When a GeSi2C2Sn(010) slab (space group Cm, No. 8) (d_slab = 5.1 Å) is calculated with r²SCAN, the specific surface energy is 1.51 J m⁻².

When a L12 NbCo3(111) slab (space group Pm-3m, No. 221) (d_slab = 12.4 Å) is calculated with GGA-PBE, the electronic DOS in a window of about ±0.2 eV centered on the Fermi energy is 1.355 states/eV per atom.

When a Mo2CoS4(001) slab (space group C2/m, No. 12) (d_slab = 5.4 Å) is calculated with GGA-PBE, the mean nearest-neighbor separation is 2.235 Å, the slab thickness d between the centres of the outermost atoms is 4.571 Å and the minimum atomic pair distance r_min is 2.229 Å.

When MnCuZn2 (space group P4/mmm, No. 123) is calculated with GGA-PBEsol, the magnetic moment is 0.68 μB/atom.

We ran GGA-PBEsol on pyrite PdSe2 and found that its lattice constant a is 6.155 Å, its mass density is 7.530 g/cm³, its mean nearest-neighbor separation is 2.487 Å and its minimum atomic pair distance r_min is 2.444 Å. As measured, PdSe2 (distorted pyrite-type orthorhombic, Pbca) has a density of 6.77 g/cm³.

When O_N (next to 3 Al and 3 Y) in Y2ScAlN4 (space group R-3m, No. 166) (1 in every 16 substituted) is calculated with MACE-MPA-0 (machine-learned potential), the substitutional energy is -3.20 eV.

When Pt3PdSi4 (space group Pm, No. 6) is calculated with GGA-PBEsol, the electronic DOS in a window of about ±0.4 eV centered on the Fermi energy is 0.269 states/eV per atom.

When a MnFePtNi(11-20) slab (space group R3m, No. 160) (d_slab = 6.7 Å) is calculated with GGA-PBEsol (remark: not the ground state), the vacuum work function is 4.48 eV.

When Ti2GeSi3 (space group C222) is calculated with GGA-PBEsol, the lattice constant a is 8.273 Å, the unit-cell edge length b is 8.558 Å and the lattice parameter c is 4.819 Å.

We ran r²SCAN on NiFe (space group R-3m, No. 166) and found that its magnetic moment is 1.71 μB/atom. In experiments on Fe0.5Ni0.5 (alloy, Fm-3m), the saturation moment per atom is 1.65 μB (magnetisation).

We ran HSE06@PBE on HfZrGe2O8 (space group P422) and found that its calculated largest energy gap near the Fermi level is 5.820 eV and its calculated energy gap between occupied and unoccupied states is 5.820 eV.

When Sb_Ta in a sheet of TaSe2 (25% Sb-doped) is calculated with r²SCAN (remark: doubtful), the electronic DOS in a window of about ±0.4 eV centered on the Fermi energy is 0.377 states/eV per atom.

We ran GGA-PBEsol on HfWO5 (space group Pm) and found that its lattice constant a is 3.875 Å, its unit-cell edge length b is 3.795 Å, its lattice parameter c is 6.558 Å and its angle β between the conventional lattice vectors a and c is 98.99 °.

We ran SevenNet-0 (machine-learned potential) on Al2Ga2NAs3 (space group C2, No. 5) and found that its V/N is 19.9 Å3/atom.

When an ordered Zr0.2Ti0.8N(001) slab (space group I4/m, No. 87) (d_slab = 6.4 Å) is calculated with GGA-PBEsol, the vacuum work function is 2.80 eV.

We ran DFT-LDA on Si2CGe (space group R3m) and found that its electronic DOS in a window of about ±0.4 eV centered on the Fermi energy is 0.159 states/eV per atom.

We ran SevenNet-l3i5 (machine-learned potential) on Hf5N5O2 (space group C2/m, No. 12) and found that its V/N is 11.7 Å3/atom.

When Fe3CoB4 (space group Pmn21, No. 31) is calculated with MACE-MPA-0 (machine-learned potential), the bulk modulus is 257 GPa.

When Nb_Sc in ScTaB4 (space group Pmmm, No. 47) (1 in every 4 substituted) is calculated with MACE-MPA-0 (machine-learned potential), the substitutional energy is 0.67 eV.

We ran DFT-LDA on neutral v_B in BPS4 (space group I222, No. 23) (biaxially strained by +2.4% in the (001) plane, cell of 36 atoms) (remark: doubtful: the moment doesn't fit the electron count, so bands are partly filled on this k-mesh) and found that its cell spin magnetic moment is 2.849 Bohr magnetons and its maximum spin magnetic moment on a single atom is 0.544 Bohr magnetons.

When Ba2CaNBi (space group P4/mmm, No. 123) is calculated with GGA-PBEsol (remark: doubtful: the cell and its end members may not have kept one structure), the ΔH_mix relative to Ba3NBi (Pm-3m) and Ca3NBi (Pm-3m) is 53.16 meV atom⁻¹.

When neutral v_Ba (site 2 of 2) in Ba3HfNb2O9 (space group P4/mmm, No. 123) (30 atoms/cell) is calculated with r²SCAN (remark: doubtful: the average over energy may be far from the value at the Fermi level itself, and can even change the other way), the electronic DOS in a window of about ±0.4 eV centered on the Fermi energy is 0.172 states/eV per atom.

We ran GGA-PBEsol on Cd substituting for Al (site 1 of 5) in NbWAl10 (space group P312) (10% Cd) and found that its electronic DOS in a window of about ±0.4 eV centered on the Fermi energy is 0.462 states/eV per atom.

When AlB2-type VB2 (space group P6/mmm, No. 191) is calculated with r²SCAN, the electronic DOS in a window of about ±0.4 eV centered on the Fermi energy is 0.362 states/eV per atom.

When an ultrathin sheet of Janus SnSSe (space group P3m1, No. 156) (number of layers: 2) is calculated with HSE06@PBE (remark: doubtful), the CBM depth below vacuum is 5.38 eV.

When P_Se (site 1 of 3) in SnPtSSe3 (space group P3m1, No. 156) (1 in every 12 substituted) is calculated with DFT-LDA (remark: doubtful: it includes the strain energy of another functional's geometry), the substitutional energy is 0.30 eV.

We ran MACE-MPA-0 (machine-learned potential) on InAlO3 (space group R32) and found that its V/N is 10.8 Å3/atom.

When the (001) surface of ZnSb2 (space group Pa-3) (13.1 Å film) is calculated with DFT-LDA, the vacuum work function is 4.79 eV.

We ran GGA-PBE on a TiSi(010) slab (space group Cmmm, No. 65) (d_slab = 12.7 Å) and found that its mean nearest-neighbor separation is 2.635 Å, its slab thickness d between the centres of the outermost atoms is 10.66 Å and its minimum atomic pair distance r_min is 2.634 Å.

We ran DFT-LDA on the (11-20) surface of SnSi3 (space group P3m1) (8.1 Å film, hydrogen-capped) and found that its CBM depth below vacuum is 3.42 eV.

When W_Nb in half-Heusler NbFeSb (1 in every 8 substituted) is calculated with GGA-PBE, the lattice constant a is 5.945 Å, the mean dopant–neighbour distance over the 4 closest atoms is 2.529 Å and the ΔV_atom/V_atom is -0.388 %.

We ran r2SCAN+SOC on the (101) surface of RbAu4In2 (space group I4/mcm) (15.1 Å film) and found that its vacuum work function is 3.46 eV.